Computed values

BaPSe₃ in P2₁/c | MACE-MPA-0+D3(BJ) (machine-learned potential) | formation energy -1.1 eV per atom
KCdCl3 in Pnma, (010) surface, 6.1 Å film | PET-OMAD-S (machine-learned potential) | surface energy 0.2 J/m²
Sb2S3 in R-3m, sheet, 1 layer | DFT-LDA | ionization energy 6.1 eV
brucite MgH₂O₂, isolated sheet, 1L | PBE+rVV10L (remark: doubtful: it includes the strain energy of another functional's geometry) | formation energy -1.7 eV per atom
TiNbO4 in Cmmm, (100) surface, 6.7 Å film | optB88-vdW (remark: doubtful: the average over energy may be far from the value at the Fermi level itself, and can even change the other way) | density of states within about 0.2 eV of the Fermi level 0.491 states/eV per atom
Al₅P₄As in R3m, (112̄0) surface, d_slab = 7.9 Å | HSEsol | electron affinity 4.2 eV
MoPb2 in P6222, (0001) surface, 5.0 Å film | r²SCAN | work function 3.8 eV
PbSnO3 in R3c | HSE06@PBE | theoretical widest gap near the Fermi level 2.771 eV | theoretical gap between filled and empty levels 2.771 eV; vs experimental value: PbSnO3 (Fd-3m): band gap 2.8 eV (powder, UV-vis diffuse reflectance)